Formula	Symmetry	System	Theory	Remark	Result	expt.
orthorhombic strontium zirconium oxide	Pnma, #62	-	DFT (PBE)	-	calculated E_gap 3.61 eV	-
Ga₄TeSe₃	P3m1, #156	-	SevenNet-0+D3(BJ) (machine-learned potential)	-	VRH shear modulus G 14.39 GPa; Hill-averaged Young's modulus 37.00 GPa; single-crystal elastic constant C11 66.12 GPa; single-crystal elastic constant C12 24.94 GPa; single-crystal elastic constant C13 12.13 GPa; single-crystal elastic constant C33 40.16 GPa	-
In₅PAs₄	Cm, #8	biaxially strained by -3% in the (001) plane	AM05	-	average volume per atom 27.3 Å3/atom	-
PbCa₃Se	Pm3̄m, #221	external pressure of 1 GPa	rSCAN	doubtful: differences from other cells or methods may come from unequal k-meshes, smearings or other settings	VRH shear modulus G 24.64 GPa; Hill-averaged Young's modulus 60.15 GPa; single-crystal elastic constant C11 96.82 GPa; single-crystal elastic constant C12 5.47 GPa; single-crystal elastic constant C44 15.87 GPa; Poisson's ratio from the Hill-averaged bulk and shear moduli 0.221	-
W₄SSe₇	P3m1, #156	biaxially strained by +1.2% in the (0001) plane	PBE+D3(BJ)	-	length of lattice vector a 3.303 angstrom; lattice parameter c 25.30 angstrom; density 9.169 g/cm3; mean NN distance 2.523 angstrom; minimum first-shell distance around Se 2.540 angstrom; maximum first-shell Se–neighbour separation r_max 2.548 angstrom	-
Na2NiO2	Cmc21	-	AM05	-	average volume per atom 11.9 Å3/atom	volume 11.84 Å³/atom (diffraction)
Co3Ni3Cu2	Pmm2	-	DFT (PBEsol)	-	magnetic moment 0.81 μ_B/atom	-
Al₂Ba	P4/nmm, #129	-	DFT (PBEsol)	-	density 3.750 g/cm3; mean NN distance 2.975 angstrom; length of lattice vector a 4.616 angstrom; mean bond length between the Al site and its 4 nearest neighbours 2.755 angstrom	-
bcc elemental iron	Im3̄m, #229	-	DFT (r2SCAN)	-	average volume per atom 11.7 Å3/atom	volume 11.77 Å³/atom (300 K, diffraction)
AuCoC₂Se₂	Pc, #7	biaxially strained by -1.5% in the (001) plane	PET-OMat-S (machine-learned potential)	-	strain energy 5.363 meV/atom; mean in-plane stress σ_∥ (positive = tensile) -4.456 GPa	-
MnPd₆O₈	Fm3̄m, #225	-	PET-OMat-S (machine-learned potential)	-	lowest optical-branch frequency at the BZ center (negative for an imaginary mode) -254.4 1/cm	-
As₂SeTe₂	R3m, #160	-	PET-OMat-S+D3(BJ) (machine-learned potential)	-	bulk modulus 41 GPa	-
Tl₃AsSe₃ (thallium arsenic selenide)	R3m, #160	-	DFT (r2SCAN)	-	orientationally averaged effective hole mass (harmonic average) 0.447 m0	-
LaPdRuSn2	I-4m2	-1.6% uniaxial strain along [001]	PET-OMAD-S (machine-learned potential)	-	average volume per atom 21.8 Å3/atom	-
Co₇Ti₄Si₆	Im3̄m, #229	-	LAK	doubtful: it includes the strain energy of another functional's geometry	heat of formation -0.48 eV atom⁻¹	-
Zn₅Cd₂MgS₈	P3m1, #156	-	DFT (PBE)	-	density 3.947 g/cm3; mean NN distance 2.390 angstrom; length of lattice vector a 3.943 angstrom; lattice parameter c 26.01 angstrom; mean bond length between the S site and its 4 nearest neighbours 2.425 angstrom	-
NiPdGe₂	P2₁/m, #11	-	PET-OMat-S (machine-learned potential)	-	lowest optical-branch frequency at the BZ center (negative for an imaginary mode) 86.06 1/cm	-
TiCuNiAl	P4mm	-	PET-OMat-S (machine-learned potential)	without LO-TO splitting	ω_max(Γ) 292 1/cm	-
SnHfSeS₃	-	two-dimensional structure, uniaxial strain ε_yy = -0.8%, y in-plane and ⊥ shortest lattice vector	DFT (PBE)	-	strain energy 0.529 meV/atom; uniaxial membrane stress (negative in compression) -0.454 N/m	-
Hf₂PbSrS₆	Amm2, #38	-	DFT (PBE)	-	orientationally averaged effective hole mass (harmonic average) 0.413 m0	-
hcp gold	P6₃/mmc, #194	biaxially strained by +1.6% in the (112̄0) plane	DFT (PBE)	doubtful	strain energy -1.135 meV/atom	-
TiNiGeV	Pmn2₁, #31	-	DFT-LDA	-	electronic density of states near the Fermi level (within about 0.2 eV) 1.022 states/eV per atom	-
Mo2SeTe3	P3m1	-0.75% biaxial strain in the (0001) plane	PBE+D3(BJ)	-	orientationally averaged effective hole mass (harmonic average) 2.206 m0; strain energy 1.508 meV/atom; mean in-plane stress σ_∥ (positive = tensile) -1.327 GPa	-
AlN (aluminium nitride)	Fm3̄m, #225	-	DFT (PBE)	-	bulk modulus 252 GPa	bulk modulus 295 GPa (powder, diamond anvil cell equation of state)